Simulation summary

compound  space group  system  method  remark  result  observed
PdPtNi2Ge4  Pm  2 + 2 superlattice  PBE  -  formation energy per atom -0.38 eV atom⁻¹  -
MoSeS (molybdenum sulfide selenide)  Pc, No. 7  superlattice period 2 + 2  PBE+D3(BJ)  -  computed energy band gap 0.77 eV  MoSeS (P3m1): optical gap 1.78 eV (film, 1 layer, 0 K, photoluminescence of the neutral exciton)
TiCrCoNiSb2  R3m  1 + 1 superlattice  r2SCAN  -  density of electronic states g(E) within roughly 0.4 eV on either side of the Fermi level 0.403 states/eV per atom; spin polarization around the Fermi energy 89.22 %; largest local spin magnetic moment μ_spin 3.360 Bohr magnetons  -
SiGeN2O  Cm  2 + 2 superlattice  LDA  doubtful  hole effective mass (harmonic mean over directions) 2.691 m₀  -
PtO2 (platinum dioxide)  -  atomically thin sheet, bilayer, 180° twist, O on top of O  LDA  -  E_vac − E_CBM 5.47 eV  -
Sn (tin)  P6_3/mmc, No. 194  -  r2SCAN  -  V/N 27.3 Å3/atom  Sn (I41/amd): volume 27.06 Å³/atom (298 K, diffraction)
ZrNBr (zirconium nitride bromide)  -  atomically thin sheet, two monolayers stacked with a 180° twist, bromine above nitrogen  LDA  -  E_vac − E_CBM 4.92 eV  -
antiperovskite Ti3InC  -  -  PBE  -  density of electronic states g(E) within roughly 0.4 eV on either side of the Fermi level 0.713 states/eV per atom  -
HfFeNi  P-4m2, No. 115  superlattice period 2 + 2  MACE-MPA-0 (machine-learned potential)  -  bulk modulus B 170 GPa  -
VSnS4  P-3m1, No. 164  -  PBE  -  total magnetic moment per atom 0.17 Bohr magnetons per atom  -
Al (aluminum)  Fm-3m, No. 225  -  PBEsol  -  V/N 16.2 Å3/atom  volume 16.41 Å³/atom (diffraction)
tetragonal tungsten disilicide  -  -  LDA  -  density of electronic states g(E) within roughly 0.4 eV on either side of the Fermi level 0.133 states/eV per atom  -
Al2GeI2  -  atomically thin sheet, bilayer, 0° twist, I atop I  LDA  -  work function Φ 4.80 eV  -
PtNiSe2  -  atomically thin sheet  rSCAN  -  density of electronic states g(E) within roughly 0.2 eV on either side of the Fermi level 0.592 states/eV per atom  -
MnFeCo4Ni2  P3m1  2 + 2 superlattice  SevenNet-0 (machine-learned potential)  -  formation energy per atom 0.06 eV atom⁻¹  -
WTeO6  R32, No. 155  superlattice period 2 + 2  r2SCAN  doubtful: it includes the strain energy of another functional's geometry  formation energy per atom -1.60 eV atom⁻¹  -
TaS2 (tantalum disulfide)  -  atomically thin sheet  r2SCAN  -  work function Φ 6.04 eV  -
Cd2SSe  P3m1, No. 156  -  PBE+D3(BJ)  -  formation energy per atom -0.61 eV atom⁻¹  -
zinc-blende SiGe  F-43m  -  MACE-MPA-0 (machine-learned potential)  -  V/N 21.7 Å3/atom  -
GaS  -  sheet, two layers, turned 180°, S over Ga  r2SCAN+D3(BJ)  -  ionization energy 6.26 eV  -
MoTe2  -  sheet  r2SCAN  -  E_vac − E_CBM 3.78 eV  -
PtSe2 (platinum diselenide)  -  atomically thin sheet, 2L, θ = 0°, Se aligned over a deeper Se atom  PW91  -  E_vac − E_CBM 4.66 eV  -
InGaSSe  -  atomically thin sheet, bilayer, parallel stacking, S over Se  vdW-DF2  doubtful  E_vac − E_CBM 4.36 eV  -
SnSb (tin antimonide)  P6/mmm, No. 191  superlattice period 4 + 4  r2SCAN  -  density of electronic states g(E) within roughly 0.4 eV on either side of the Fermi level 0.509 states/eV per atom  -